Simulation summary

Q: What does r2SCAN give for CaGa2 (Imma)?
A: The calcium electric field gradient (V$_{zz}$) is 0.79 ×10²¹ V/m², the η$_{Q}$(Ca) is 0.11, the abs(C$_{Q}$) for Ca is 0.779 MHz, the max. NQR freq. (Ca) is 0.167 MHz, the gallium electric field gradient (V$_{zz}$) is 1.77 ×10²¹ V/m² and the η$_{Q}$(Ga) is 0.78.

Q: What does r2SCAN give for NbRuAs (F-43m)?
A: The ΔE(VB1–VB2) is 0.00 eV.

Task: estimate the r2SCAN result for orthorhombic NbVIrPt (Pmmm, no. 47).
Answer: site-averaged V spin moment (incl. induced contributions) 1.34 Bohr magnetons

Task: estimate the r2SCAN+rVV10 result for the 121Sb Mössbauer spectrum of Ba5BiSbO2 (P4/mmm).
Answer: isomer shift at Sb nuclei (InSb standard) 1.16 mm/s, Mössbauer quadrupole coupling of antimony -2.49 mm/s, antimony electric field gradient (V$_{zz}$) 5.69 ×10²¹ V/m² and η$_{Q}$(Sb) 0.00

Task: estimate the r2SCAN result for Mg2FeRuAs2 (C2/m).
Answer: total magnetic moment per atom 0.00 μB per atom

Q: What does r2SCAN give for SrZn2Ge2 (I4/mmm)?
A: The calculated band-gap energy is 0.00 eV.
In experiments on it, the band gap is 0 eV (metallic, no gap).

Task: estimate the HSE06 result for Sc4IrBi2 (I4/mcm).
Answer: largest absolute integrated magnetization in any Sc atomic sphere 0.13 Bohr magnetons

Task: estimate the r2SCAN result for orthorhombic YCu$_{2}$Al$_{5}$ (Immm, no. 71).
Answer: bulk modulus K 102 GPa

Task: estimate the r2SCAN result for orthorhombic V$_{12}$Pt$_{3}$Si (Pmmm, no. 47).
Answer: Fermi-level density of states g(E$_{F}$) in the presence of SOC 1.11 per eV per atom and E$_{coh}$ with spin-orbit coupling 5.24 eV/atom

Task: estimate the r2SCAN+rVV10 result for C16H16N2O5S (P-1).
Answer: avg. Bader vol. (C) 9.5 Å3, avg. Bader vol. (H) 5.9 Å3, avg. Bader vol. (O) 17.6 Å3, avg. Bader vol. (N) 14.9 Å3 and avg. Bader vol. (S) 5.8 Å3

Task: estimate the r2SCAN result for TaVMn2Ir2Al2 (P-4m2).
Answer: R(450 nm) 59 %, R(550 nm) 58 %, R(633 nm) 59 % and R(650 nm) 59 %

Task: estimate the r2SCAN shifted to the HSE06 gap result for ErCuTe2O6Br (P21/c).
Answer: 589 nm refractive index for polarization 6° off the c-axis 1.94, refractive index at 589 nm for light polarized along b 2.02 and refractive index at 589 nm for light polarized almost perpendicular to the bc plane 2.14

Task: estimate the r2SCAN result for rhombohedral SrGa$_{2}$P$_{2}$ (R$\bar{3}$m, no. 166).
Answer: formation energy from the elements -0.79 eV/atom

Task: estimate the r2SCAN result for tetragonal TiMnPt$_{2}$ (P4/mmm, no. 123).
Answer: free-carrier plasma energy without interband screening 4.17 eV, smallest principal Drude plasma energy ħω_p 3.80 eV, lowest plasmon energy 11.39 eV, solar energy absorption of an opaque layer 42 %, visible light transmission (VLT) through a 10 nm film 11 % and spectral width of the hyperbolic regime 0.00 eV

Task: estimate the r2SCAN result for hexagonal Ti$_{6}$PtBi$_{2}$ (P$\bar{6}$2m, no. 189).
Answer: 6p orbital population per Bi atom (occupied states) 3.8 and bismuth 6p band centre (filled states only, Fermi level at zero) -3.81 eV

Q: What does r2SCAN give for trigonal ScMg$_{4}$Zn$_{7}$ (P3m1, no. 156)?
A: The ħω_p is 4.10 eV, the root-mean-square Fermi velocity is 5.57 ×10⁵ m/s, the product of resistivity and mean free path is 17.4 ×10⁻¹⁶ Ω m², the minimum unscreened plasma frequency is 3.87 eV, the largest principal plasma frequency is 4.21 eV and the electrical resistivity times electron mean free path (ρ·λ) for transport along the best axis is 16.5 ×10⁻¹⁶ Ω m².